First-principles data

With MACE-MPA-0 (machine-learned potential), we obtain for Mo1 N2 Ta1 in P-6 a c44 of 85.28 GPa.
With PET-OMAD-S (machine-learned potential), we obtain for P4 Sn3 in P6_3/m a c44 of 16.26 GPa, a Poisson's ratio (Voigt–Reuss–Hill average) of 0.328, an aggregate compressional wave velocity V_P of 3.781 km s⁻¹, a shear sound speed (polycrystalline) of 1.912 km s⁻¹ and a Debye temperature from elastic constants of 208.8 K.
Calculations on Pd1 Ru1 Sn8 in I-4c2 with SevenNet-0 (machine-learned potential) yield a c44 of 7.22 GPa, a Poisson's ratio (Voigt–Reuss–Hill average) of 0.412, an aggregate compressional wave velocity V_P of 2.980 km s⁻¹, a shear sound speed (polycrystalline) of 1.151 km s⁻¹ and a Debye temperature from elastic constants of 134.4 K.
With PET-OMat-S (machine-learned potential), we obtain for GaIn5P3As3 in P3m1 a c44 of 25.04 GPa, a Poisson's ratio (Voigt–Reuss–Hill average) of 0.269, a hardness (Vickers, empirical estimate) of 4.402 GPa, an aggregate compressional wave velocity V_P of 4.332 km s⁻¹, a shear sound speed (polycrystalline) of 2.436 km s⁻¹ and a Debye temperature from elastic constants of 268.7 K.
With MACE-MPA-0 (machine-learned potential), we obtain for As2 Mo1 V1 in P-6m2 a c44 of 40.40 GPa.
Calculations on ordered Cd0.5Zn0.5O in R3m with DFT (PBE) yield a c44 of 19.39 GPa, a Poisson's ratio (Voigt–Reuss–Hill average) of 0.387, an aggregate compressional wave velocity V_P of 4.789 km s⁻¹, a shear sound speed (polycrystalline) of 2.058 km s⁻¹ and a Debye temperature from elastic constants of 284.2 K.
With DFT (PBE), we obtain for bcc tantalum a c44 of 76.59 GPa, a Poisson's ratio (Voigt–Reuss–Hill average) of 0.349, an aggregate compressional wave velocity V_P of 4.141 km s⁻¹, a shear sound speed (polycrystalline) of 1.994 km s⁻¹ and a Debye temperature from elastic constants of 253.4 K. When it is measured, the C44 is 82 GPa (bcc), the Poisson's ratio is 0.342 (bcc, 298 K), the longitudinal speed of sound is 4159 m/s (293 K), the transverse speed of sound is 2.07 km/s (ultrasonic) and the Debye temperature is 247 K (bcc, 0 K).
Calculations on InN (indium nitride) with SevenNet-l3i5 (machine-learned potential) yield a c44 of 45.47 GPa, a Poisson's ratio (Voigt–Reuss–Hill average) of 0.324, a hardness (Vickers, empirical estimate) of 7.626 GPa, an aggregate compressional wave velocity V_P of 5.403 km s⁻¹, a shear sound speed (polycrystalline) of 2.758 km s⁻¹ and a Debye temperature from elastic constants of 364.3 K. Experimentally, InN (P63mc) has a Vickers hardness of 11.2 GPa and a Debye temperature of 660 K (wurtzite, calorimetric, calorimetry). Experimentally, InN (P63mc) has a C44 of 55 GPa (film, grazing-incidence inelastic x-ray scattering).
With MACE-MPA-0 (machine-learned potential), we obtain for ordered Ta0.5Nb0.5N in P-6 a c44 of 94.44 GPa, a Poisson's ratio (Voigt–Reuss–Hill average) of 0.376, an aggregate compressional wave velocity V_P of 6.603 km s⁻¹, a shear sound speed (polycrystalline) of 2.942 km s⁻¹ and a Debye temperature from elastic constants of 439.7 K.
Calculations on C1 Hf1 N1 Ti1 in P4/mmm with SevenNet-l3i5 (machine-learned potential) yield a c44 of 148.6 GPa, a Poisson's ratio (Voigt–Reuss–Hill average) of 0.244, an aggregate compressional wave velocity V_P of 7.225 km s⁻¹, a shear sound speed (polycrystalline) of 4.202 km s⁻¹ and a Debye temperature from elastic constants of 619.8 K. Experiment gives C1 Hf1 N1 Ti1 (alloy, Fm-3m) a Poisson's ratio of 0.21 (sound velocity).
With PET-MAD-S 1.6 (machine-learned potential), we obtain for Ta5MoC6 in P-3m1 a c44 of 209.6 GPa.
With MACE-MPA-0 (machine-learned potential), we obtain for C1 Ga1 Ge1 Ta1 in P3m1 a c44 of 21.18 GPa.
With DFT-LDA, we obtain for ordered GaP0.5As0.5 in R3m (on the lattice of In2PAs) (remark: doubtful) a c44 of 32.34 GPa, a Poisson's ratio (Voigt–Reuss–Hill average) of -0.007, an aggregate compressional wave velocity V_P of 4.163 km s⁻¹, a shear sound speed (polycrystalline) of 2.955 km s⁻¹ and a Debye temperature from elastic constants of 320.8 K.
With MACE-MPA-0 (machine-learned potential), we obtain for Hf1 Nb1 O4 in P4/mmm a c44 of 48.69 GPa, a Poisson's ratio (Voigt–Reuss–Hill average) of 0.347, an aggregate compressional wave velocity V_P of 6.786 km s⁻¹, a shear sound speed (polycrystalline) of 3.283 km s⁻¹ and a Debye temperature from elastic constants of 497.4 K.
With PET-OMat-S+D3(BJ) (machine-learned potential), we obtain for HgZnS2 in P3m1 a c44 of 19.34 GPa, a Poisson's ratio (Voigt–Reuss–Hill average) of 0.349, an aggregate compressional wave velocity V_P of 3.867 km s⁻¹, a shear sound speed (polycrystalline) of 1.862 km s⁻¹ and a Debye temperature from elastic constants of 220.7 K.
Calculations on Ti6NbN7 in R-3m with PET-MAD-S 1.6 (machine-learned potential) yield a c44 of 185.8 GPa.
With PET-OMat-S (machine-learned potential), we obtain for Ag2 Cu3 Pt1 in P4mm a c44 of 64.85 GPa.
Calculations on Cu2 In1 O4 Sc1 in P-3m1 with MACE-MPA-0 (machine-learned potential) yield a c44 of 15.25 GPa, a Poisson's ratio (Voigt–Reuss–Hill average) of 0.366, an aggregate compressional wave velocity V_P of 5.684 km s⁻¹, a shear sound speed (polycrystalline) of 2.611 km s⁻¹ and a Debye temperature from elastic constants of 365.8 K.
Calculations on Li2 O6 Sb1 Ta1 in R3 with MACE-MPA-0 (machine-learned potential) yield a c44 of 109.5 GPa, a Poisson's ratio (Voigt–Reuss–Hill average) of 0.199, an aggregate compressional wave velocity V_P of 6.252 km s⁻¹, a shear sound speed (polycrystalline) of 3.833 km s⁻¹ and a Debye temperature from elastic constants of 569.3 K.
With r²SCAN+SOC, we obtain for greenockite (cadmium sulfide) a c44 of 14.84 GPa, a Poisson's ratio (Voigt–Reuss–Hill average) of 0.372, an aggregate compressional wave velocity V_P of 4.193 km s⁻¹, a shear sound speed (polycrystalline) of 1.894 km s⁻¹ and a Debye temperature from elastic constants of 216.4 K. When it is measured, the C44 is 14.8 GPa (wurtzite), the Poisson's ratio is 0.38, the longitudinal speed of sound is 4.5 km/s (single crystal, 300 K, piezoelectrically active mode), the transverse speed of sound is 1.8 km/s (300 K) and the Debye temperature is 215 K (hexagonal).
With SevenNet-l3i5 (machine-learned potential), we obtain for C2 Cr1 Ta1 in R-3m a c44 of 158.1 GPa, a Poisson's ratio (Voigt–Reuss–Hill average) of 0.313, an aggregate compressional wave velocity V_P of 6.708 km s⁻¹, a shear sound speed (polycrystalline) of 3.501 km s⁻¹ and a Debye temperature from elastic constants of 543.4 K.
With DFT (r2SCAN), we obtain for Ca1 Ge1 Mg1 in F-43m a c44 of 25.37 GPa, a Poisson's ratio (Voigt–Reuss–Hill average) of 0.217, an aggregate compressional wave velocity V_P of 5.458 km s⁻¹, a shear sound speed (polycrystalline) of 3.282 km s⁻¹ and a Debye temperature from elastic constants of 365.6 K.
Calculations on As1 Ga1 In1 Sb1 in P3m1 with PET-MAD-S 1.6 (machine-learned potential) yield a c44 of 23.24 GPa.
With DFT (PBE), we obtain for Au (gold) a c44 of 28.26 GPa, a Poisson's ratio (Voigt–Reuss–Hill average) of 0.432, an aggregate compressional wave velocity V_P of 3.030 km s⁻¹, a shear sound speed (polycrystalline) of 1.045 km s⁻¹ and a Debye temperature from elastic constants of 134.5 K. As measured, it has a C44 of 42 GPa (fcc, 298 K), a Poisson's ratio of 0.41 (polycrystalline average), a longitudinal speed of sound of 3240 m/s (293 K, hard-drawn), a transverse speed of sound of 1200 m/s, or 1.2 km/s (293 K, hard-drawn) and a Debye temperature of 165 K (low-temperature value).
Calculations on Ca2 O6 Sn1 Ti1 in P4/mmm with rigid-ion Morse (force field) yield a c44 of 96.83 GPa.
Calculations on Pb1 Si6 Sn1 in R3m with PET-MAD-S 1.6 (machine-learned potential) yield a c44 of 33.15 GPa, a Poisson's ratio (Voigt–Reuss–Hill average) of 0.270, an aggregate compressional wave velocity V_P of 5.282 km s⁻¹, a shear sound speed (polycrystalline) of 2.965 km s⁻¹ and a Debye temperature from elastic constants of 340.7 K.
With SevenNet-0 (machine-learned potential), we obtain for Co1 Ga1 Na2 O4 in P-3m1 a c44 of 29.04 GPa, a Poisson's ratio (Voigt–Reuss–Hill average) of 0.299, an aggregate compressional wave velocity V_P of 5.497 km s⁻¹, a shear sound speed (polycrystalline) of 2.944 km s⁻¹ and a Debye temperature from elastic constants of 445.4 K.
With PET-OMat-S+D3(BJ) (machine-learned potential), we obtain for ZnSiN2 (zinc silicon nitride) in R3m a c44 of 77.03 GPa.
Calculations on NaCuI2 in P4/mmm with DFT-LDA yield a c44 of 12.70 GPa.
With PET-MAD-S 1.6+D3(BJ) (machine-learned potential), we obtain for Ba1 F1 Li1 Te1 in P4/nmm a c44 of 31.33 GPa, a Poisson's ratio (Voigt–Reuss–Hill average) of 0.236, an aggregate compressional wave velocity V_P of 3.857 km s⁻¹, a shear sound speed (polycrystalline) of 2.267 km s⁻¹ and a Debye temperature from elastic constants of 258.6 K.
Calculations on As1 Ga3 P2 in I-4m2 with GFN1-xTB (tight binding) yield a c44 of 44.40 GPa, a Poisson's ratio (Voigt–Reuss–Hill average) of 0.271, a hardness (Vickers, empirical estimate) of 5.333 GPa, an aggregate compressional wave velocity V_P of 5.189 km s⁻¹, a shear sound speed (polycrystalline) of 2.910 km s⁻¹ and a Debye temperature from elastic constants of 339.2 K.
Calculations on C2 Si1 V1 in P3m1 with PET-OMat-S (machine-learned potential) yield a c44 of 49.69 GPa, a Poisson's ratio (Voigt–Reuss–Hill average) of 0.319, an aggregate compressional wave velocity V_P of 8.911 km s⁻¹, a shear sound speed (polycrystalline) of 4.591 km s⁻¹ and a Debye temperature from elastic constants of 687.4 K.